Computed values

1. jarosite (KFe3(SO4)2(OH)6): r²SCAN+U (remark: without LO-TO splitting) highest zone-center phonon frequency 3600 cm-1
2. SrMgNiH4 (P2_13, #198): DFT (r2SCAN) (remark: without LO-TO splitting) highest zone-center phonon frequency 1616 cm-1
3. ordered Mg2Ge0.5Si0.5 (R-3m, #166): DFT (r2SCAN) (remark: without LO-TO splitting) highest zone-center phonon frequency 291 cm-1
4. CdGaSbTe (R3m, #160): r²SCAN+rVV10 (remark: without LO-TO splitting) highest zone-center phonon frequency 211 cm-1
5. MgS (R3m, #160): DFT (r2SCAN) (remark: without LO-TO splitting) highest zone-center phonon frequency 418 cm-1; vs measured: MgS (Fm-3m): highest zone-centre phonon = 240 cm⁻¹ (infrared spectroscopy)
6. Co(AsF6)2 (P-1, #2): r²SCAN+U+rVV10 (remark: without LO-TO splitting) highest zone-center phonon frequency 772 cm-1
7. NiInO3 (R3c, #161): r²SCAN+U (remark: has imaginary modes; without LO-TO splitting) highest zone-center phonon frequency 595 cm-1
8. LuWO4 (P2/c, #13): r²SCAN+U (remark: without LO-TO splitting) highest zone-center phonon frequency 822 cm-1
9. SrFe2OS2 (Pmmn): DFT (r2SCAN) (remark: without LO-TO splitting) highest zone-center phonon frequency 644 cm-1
10. NaLi2Sb (Fm-3m, #225): DFT (r2SCAN) (remark: without LO-TO splitting) highest zone-center phonon frequency 300 cm-1
11. Nb7Ru6B8 (P6/m, #175): DFT (r2SCAN) (remark: without LO-TO splitting) highest zone-center phonon frequency 669 cm-1
12. BaSr5O6 (C2/m): DFT (r2SCAN) (remark: without LO-TO splitting) highest zone-center phonon frequency 430 cm-1